Compound; Symmetry; System; Theory; Result; observed
Cs2MgZnAg2S4; C222; -; mBJ; median energy of optical transitions 7.145 eV; -
ordered Ge₀.₈₇₅Si₀.₁₂₅; P4̄m2; +1% uniaxial strain along [100]; DFT (LDA); atomic volume 22.3 A^3/atom; -
ordered MoSe₁.₅Te₀.₅; R3m; -; HISS; calculated min. direct gap 1.171 eV; MoSe1.5Te0.5 (alloy, P63/mmc): optical gap = 1.42 eV (1 layer, photoluminescence peak)
Mo₄Co₃Ir; Pmm2; at 4 GPa; DFT (r2SCAN); atomic volume 13.1 A^3/atom; -
Ir₃Co; Imm2; spins up-up-down; DFT (LDA); net magnetic moment μ 0.14 μ_B/atom; -
Ba₃ZnP₂O; P4/mmm; -; DFT (PBEsol); elastic stiffness c44 0.26 GPa; -
Na2AgPS4; I-4; on the lattice of Na2AgAsS4; hybrid DFT (HSE06); calculated VBM–CBM gap 2.80 eV; -
BaAgPS₄; I4̄; -; B3LYP; "strong-absorption onset (α = 10 μm⁻¹) 4.383 eV; reflectance at 589 nm 13.22 %; refractive index at a wavelength of 589 nm 2.142; extinction coefficient k at 589 nm 0.000; refractive index at a wavelength of 193 nm 2.331; extinction coefficient k at 193 nm 1.267"; -
Sc₂Rh₄ZnSn; R3̄m; -; DFT (LDA); D(E) averaged from about 0.2 eV below to about 0.2 eV above EF 0.213 states/eV per atom; -
PbSn₂CdTe₄; Pmm2; -; PET-OMAD-S (machine-learned potential); atomic volume 30.6 A^3/atom; -
ordered PbI₁.₅Br₀.₅; P3̄m1; on the lattice of Ba2I3Br; hybrid DFT (HSE06); "average nearest-neighbor distance ⟨dNN⟩ 3.352 Å; ⟨dNN⟩ (Pb site, 11-fold coordination) 3.804 Å"; -
Mg₄Pd₃Zn; R3̄m; -; optPBE-vdW; D(E) averaged from about 0.2 eV below to about 0.2 eV above EF 0.350 states/eV per atom; -